At the PBEsol level, YIn2GaN4 (P-42m) (remark: doubtful) shows a static relative permittivity of 13.0. According to r²SCAN+D3(BJ), AgZnPO$_{4}$ (#82) (-0.8% isotropic strain within the (001) plane) has a static relative permittivity of 6.6. At the PBEsol level, ordered Hf$_{0.5}$Zr$_{0.5}$O$_{2}$ (#31) (uniaxial [100] strain of -1.5%) shows a static relative permittivity of 25.8. In the lab, Hf0.5Zr0.5O2 (ferroelectric orthorhombic, Pca21) shows a static permittivity of 40 (film, 10 nm, C-V measurement). At the r2SCAN level, Na3LiSr2O4 (Cm) (+1% biaxial strain in the (100) plane) shows a static relative permittivity of 12.7. At the PBEsol level, MgBeHg2S4 (I-42m) (remark: doubtful) shows a static relative permittivity of 13.2. At the r2SCAN level, alpha-ZnP$_{2}$ (#96) (uniaxial [001] strain of -0.75%) shows a static relative permittivity of 9.9. Measurements on unstrained ZnP2 (P21/c) find a static permittivity of 10.1 (along b). At the PBEsol level, Y$_{5}$LiS$_{8}$ (#82) shows a static relative permittivity of 27.8. At the PBEsol level, GaAlBAs3 (Imm2) (remark: doubtful) shows a static relative permittivity of 13.8. According to r2SCAN, Mg$_{2}$ZrGeN$_{4}$ (#31) has a static relative permittivity of 10.4. At the r2SCAN level, wurtzite MgTe (P63mc) (-1% uniaxial strain along [11-20]) shows a static relative permittivity of 7.3. Measurements on unstrained MgTe (β, wurtzite, P63mc) find a static permittivity of 6.1. According to r2SCAN, Na$_{2}$LiAg$_{3}$C$_{6}$ (#155) (uniaxial [11$\bar{2}$0] strain of +1.5%) has a static relative permittivity of 5.0. According to PBEsol, SrPb$_{3}$S$_{4}$ (#166) (uniaxial [1$\bar{1}$00] strain of -0.5%) (remark: doubtful) has a static relative permittivity of 58.3.